ZnCa2Sb2 [C2/m, monoclinic] was studied in vdW-DF-C09 (remark: doubtful: it includes the strain energy of another functional's geometry), where its formation energy equals -0.7 eV per atom.

InCr [P4/nmm, tetragonal] was studied in RPA@r2SCAN (remark: not the ground state; doubtful), where its formation energy equals 0.3 eV per atom.

SnCuO3 [R-3, rhombohedral] was studied in r2SCAN+rVV10 (remark: doubtful: it includes the strain energy of another functional's geometry), where its formation energy equals -1.4 eV per atom.

Ca5O4Se [C2/m, monoclinic] was studied in HSE06 hybrid DFT (remark: doubtful: it includes the strain energy of another functional's geometry), where its formation energy equals -2.7 eV per atom.

Within optPBE-vdW, In2PdCe [Cmcm, orthorhombic] (remark: doubtful: it includes the strain energy of another functional's geometry) is found to have a formation energy of -0.5 eV per atom.

Cr2U [Imma, orthorhombic] was studied in DFT-LDA, where its formation energy equals 0.2 eV per atom.

Sn2InPd3 [P63/mmc, hexagonal] was studied in PET-OMAD-S (machine-learned potential), where its formation energy equals -0.5 eV per atom.

Within vdW-DF-cx, Zn2PbCaO2S2 [P3m1, trigonal] is found to have a formation energy of -1.6 eV per atom.

Within vdW-DF-cx, Cu2Au6Ca3Ba [R3m, rhombohedral] (remark: doubtful: it includes the strain energy of another functional's geometry) is found to have a formation energy of -0.5 eV per atom.

Within TM, In2Ni3 [P-3m1, trigonal] is found to have a formation energy of 0.0 eV per atom.

Within r2SCAN meta-GGA, Ba2Zn2AsSbF2 [P4mm] is found to have a formation energy of -2.0 eV per atom.

Within PET-OMat-S (machine-learned potential), Ag4FeSc5 [P4/mmm, tetragonal] is found to have a formation energy of -0.3 eV per atom.

Within HSE06 hybrid DFT, InNiZrLi [P-43m, cubic] (remark: doubtful: it includes the strain energy of another functional's geometry) is found to have a formation energy of -0.3 eV per atom.

Within SOGGA, InSbSe2 [C2/m, monoclinic] is found to have a formation energy of -0.3 eV per atom.

CsGeSbI6 [P312] was studied in r2SCAN+D3(BJ) (remark: doubtful: it includes the strain energy of another functional's geometry), where its formation energy equals -0.9 eV per atom.

Within r2SCAN+rVV10, MnMo2S2Se4 [P3m1, trigonal] (remark: not the ground state; doubtful) is found to have a formation energy of -0.7 eV per atom.

Within DFT-LDA, SnGeSe4 [P-42c] (remark: doubtful: it relaxed to a cell whose proportions differ from the given one's by over 8%) is found to have a formation energy of -0.2 eV per atom.

In the lab, TaNaO3 (orthorhombic perovskite, Pnma) shows a formation enthalpy of -1378 kJ/mol (powder, 298 K, oxide melt solution calorimetry with thermochemical cycle). TaNaO3 [Cmcm, orthorhombic] was studied in r2SCAN meta-GGA, where its formation energy equals -2.9 eV per atom.

Ta2CuO6 [Cmmm, orthorhombic] was studied in r2SCAN meta-GGA, where its formation energy equals -2.5 eV per atom.

Within vdW-DF-cx, Ge4SSeTe2 [Fmm2, orthorhombic] is found to have a formation energy of -0.2 eV per atom.

Ga4InAlAg2La2 [Pmm2, orthorhombic] was studied in HSE06 hybrid DFT, where its formation energy equals -0.5 eV per atom.

Within MACE-MPA-0 (machine-learned potential), TaLuO4 [Cmc21, orthorhombic] is found to have a formation energy of -3.4 eV per atom.

Within r2SCAN+rVV10, Ti2LaLiO6 [R3, rhombohedral] (remark: doubtful: it includes the strain energy of another functional's geometry) is found to have a formation energy of -3.4 eV per atom.

Al3B4P5As2 [Imm2, orthorhombic] was studied in rMS-RPBEl, where its formation energy equals -0.3 eV per atom.

PbCdSeTe [P-4m2] was studied in r2SCAN meta-GGA, where its formation energy equals -0.5 eV per atom.

Within DFT (PBEsol), H4Pb2CuO4I2 [P4mm, tetragonal] is found to have a formation energy of -1.0 eV per atom.

BiBa [P63/mmc, hexagonal] was studied in MACE-MPA-0 (machine-learned potential), where its formation energy equals -0.9 eV per atom.

CB4Cl6O [R3m, rhombohedral] was studied in DFT-LDA, where its formation energy equals -0.8 eV per atom.

Within DFT (PBEsol), In4NiGdGe2 [R-3m, rhombohedral] is found to have a formation energy of -0.3 eV per atom.

Within DFT-LDA, Co5Al6 [Immm] (remark: doubtful: it includes the strain energy of another functional's geometry) is found to have a formation energy of -0.6 eV per atom.

Within HSE06 hybrid DFT, V2ZrS [Cmcm, orthorhombic] is found to have a formation energy of -0.9 eV per atom.

Within HSE06+D3(BJ), Zn2CuPdEu4 [P-6m2, hexagonal] is found to have a formation energy of -0.3 eV per atom.